When WS2 (P63/mmc) is measured, the smallest direct gap is 1.97 eV (roughly, as the A exciton's energy, at an unstated temperature, by spectroscopic ellipsometry, on exfoliated multilayer flakes). Calculations on 2H-WS2 (P63/mmc) (+1.5% biaxial strain in the (0001) plane) with optB88-vdW yield a calculated minimum vertical band gap of 1.552 eV.

Calculations on In₂AlAs₃ (P3m1) with WC (remark: doubtful: the gap is so narrow that the bands may be crossed or inverted) yield a calculated minimum vertical band gap of 0.136 eV.

In the lab, unstrained CaO (lime, cubic, Fm-3m) shows a density of 3.4 g/cm³. Calculations on CaO ((001)-plane biaxial strain: +3%) with PBE yield a mass per unit volume of 3.147 g/cc, a mean NN distance of 2.382 Å, a distance from calcium to the closest atom in its first coordination shell of 2.382 Å, a largest Ca–ligand distance in the first coordination shell of 2.492 Å and a strain component in the direction normal to (001) of -1.563 %.

Measurements on ZnTe (F-43m) find a bulk modulus of 50.9 GPa. Calculations on wurtzite ZnTe (P6₃mc) with SevenNet-0 (machine-learned potential) yield a bulk modulus B of 43 GPa.

Calculations on ScAlN₂ (P4/mmm) with GW (G0W0 from PBE) yield a calculated minimum vertical band gap of 1.895 eV.

With SevenNet-l3i5 (machine-learned potential), we obtain for MgCdZn₂O₄ (Amm2) a cell volume per atom of 14 A^3/atom.

Calculations on BiOF (R-3m) ((0001)-plane biaxial strain: -3.6%) with PBEsol yield a static dielectric constant κ of 26.

Calculations on TiNiSi₂ (P4/mmm) with PBEsol (remark: without LO-TO splitting) yield a maximum zone-center phonon frequency (no LO-TO splitting) of 410 cm^-1.

Calculations on FePb₂TaO₆ (Fm-3m) with SevenNet-0 (machine-learned potential) (remark: not the ground state) yield a cell volume per atom of 13 A^3/atom.

In experiments on SnS (Fm-3m), the volume is 24.39 Å³/atom (diffraction). Calculations on rock-salt SnS with MACE-MPA-0 (machine-learned potential) yield a cell volume per atom of 25 A^3/atom.

Calculations on SrSc₂TiO₆ (Imm2) with rigid-ion Morse (force field) yield a cell volume per atom of 13 A^3/atom.

With LDA, we obtain for SrCuNiAs₂ (I-4m2) (ε_[100] = -1.5%, uniaxial) (remark: doubtful: it includes the strain energy of another functional's geometry) a strain-induced change in total energy of -1.116 meV/atom.